Computed values

KBr3 (P-1), (001) surface, 14.0 Å film
functional: WC
calculated band gap: 1.75 eV

Ti2Pt2In, (100) film, about 7 Å thick (on the ordered crystal's own axes), with Au for the outermost Pt
functional: HSE06
calculated band gap: 0.00 eV

ordered Mg0.25Zn0.75S(0 1 0) surface (Cm, monoclinic), slab thickness = 3.8 Å
functional: r2SCAN
calculated band gap: 3.73 eV
lab value: Mg0.25Zn0.75S (alloy, P63mc): band gap 3.95 eV (film, 300 K, optical transmission)

Ta3WMn2, (101) film, about 12 Å thick ({310} on the underlying cubic axes), with Cr for the outermost Mn
functional: r2SCAN
calculated band gap: 0.00 eV

AgBC4P2N2 (Cmm2)
functional: TPSS
calculated band gap: 3.40 eV

TiAg, (101) film, about 14 Å thick
functional: r2SCAN
calculated band gap: 0.00 eV

cobalt germanide CoGe (Pnma, orthorhombic)
functional: HSE06
calculated band gap: 0.00 eV
lab value: CoGe (P213): band gap 0 eV (metallic, no gap)

zirconium platinum germanide ZrPtGe (P63mc, hexagonal), (11-20) face, slab thickness = 6.4 Å
functional: PBEsol
calculated band gap: 0.00 eV

BaPtZn (P-6m2), (11-20) surface, 4.4 Å film
functional: HISS
calculated band gap: 0.00 eV

Ti2MoPd (Fm-3m), (110) surface, 4.4 Å film
functional: PBEsol
calculated band gap: 0.00 eV

intermetallic CoCu8 (I4/mmm, tetragonal)
functional: HSE06
calculated band gap: 0.00 eV

strontium calcium vanadium oxide Sr2CaV2O8 (Cm, monoclinic)
functional: LDA
calculated band gap: 3.57 eV